Simulation summary

tetragonal PdAc2O4 (palladium actinium oxide) (I4/mmm, #139), (103) surface plane, differently terminated
functional: r2SCAN
surface energy: 1.0 J m⁻²

2.5% compressively strained H/Ge5/F slab with a 2D hole density of 6×10¹² cm⁻²
functional: Quantum ESPRESSO (PBE, charged gate)
Stark shift of the band gap: -65 meV

tetragonal ThRhSi3 (thorium rhodium silicide) (I4mm, #107), (100) surface plane
functional: r2SCAN
electron work function: 3.9 eV

rocksalt silver fluoride (Fm-3m, #225)
functional: r2SCAN
volume: 15 Å³/atom
measured: volume 14.89 Å³/atom (diffraction)

(Li, Ag)-codoped Cu2O (10^17.41 and 10^20.3 cm⁻³, respectively) grown at 1100 °C with anion share 1 under a hydrogen partial pressure of 10^0 bar and post-annealed at 490 °C
functional: VASP (PBEsol with hybrid band edges)
remark: hydrogen from H2 or its compound with the anion, whichever gives it the lower chemical potential
acceptor binding energy: 0.145 eV

hexagonal CeB2 (cerium boride) (P6/mmm, #191), (10-11) surface plane
functional: PBE
electron work function: 2.7 eV

Ti2WAl2C4 (P-6m2)
functional: r2SCAN
magnetic moment: 0.0 μB/atom

BaPt2Al2 (P4/nmm)
functional: r2SCAN
volume: 21 Å³/atom

ZnTe, doped with 10^20.4 cm⁻³ Li and 10^20.2 cm⁻³ Al, grown at 1000 °C with anion share 0.95
functional: VASP (PBEsol with hybrid band edges)
log10 of the free hole concentration p in cm⁻³: 18.45
acceptor binding energy: 0.0447 eV
common logarithm of the solubility per cubic centimeter: 21.12
thermodynamic supersaturation: -0.148 eV

wurtzite GeSi
functional: r2SCAN
density: 3.93 g/cc
E_compound − E_competing phases: 28 meV atom⁻¹
E_coh: 4.25 eV per atom

hexagonal Ti3Al (trititanium aluminide) (P6_3/mmc, #194)
functional: r2SCAN
magnetic moment: 0.0 μB/atom

Cu2O grown at 700 °C (anion share 1) with Li at a doping level of 10^15.1 cm⁻³
functional: VASP (PBEsol)
acceptor binding energy: 0.145 eV

rhombohedral Rh3TlB2 (rhodium thallium boride) (R-3m, #166), (0001) surface plane
functional: r2SCAN+rVV10
surface energy: 0.8 J m⁻²

orthorhombic LiMgPd intermetallic (Cmmm, #65)
functional: r2SCAN
volume: 16 Å³/atom

OV⁰ in 3C-SiC with back C at (−0.6, −1.6, −1.4)% strain
functional: ΔSCF r2SCAN with transition dipole from the orbitals
excited-state radiative lifetime: 23.0 ns

SiGeO4 with the LAU topology and 4 NH bridges
functional: r2SCAN-D4
bulk modulus: 25.7 GPa